First-principles data

ordered Ga0.5In1.5O3 (R3, #146) by DFT-LDA => calculated bandgap 1.30 eV
ordered Cs0.5Li0.5Cl (P4/nmm, #129) by r2SCAN meta-GGA => calculated bandgap 5.95 eV
Ta2O5 (Pbam) by PBE0 => calculated bandgap 5.32 eV [measured: Ta2O5 (phase not stated): band gap = 4.0 eV (approximate)]
ordered GaSe0.25S0.75 (Cm, #8) by PBEsol+D3(BJ) => calculated bandgap 1.37 eV
defect stannite zinc indium selenide (I-42m, #121), (101) slab, 5.1 Å slab by HSE06@PBE => calculated bandgap 2.19 eV [measured: ZnIn2Se4 (I-42m): band gap = 1.82 eV (film, 293 K, optical absorption)]
ordered ReS1.25Se0.75 (Pm, #6) by r2SCAN+rVV10 => calculated bandgap 0.00 eV
rutile zinc(II) fluoride (P4_2/mnm, #136) by PBE0@PBE => calculated bandgap 6.96 eV [measured: band gap = 7.0 eV]
arsenous iodide (AsI3) (R-3, #148) by PBE+D3(BJ) => calculated bandgap 1.98 eV [measured: band gap = 2.54 eV (single crystal, linear extrapolation to 0 K)]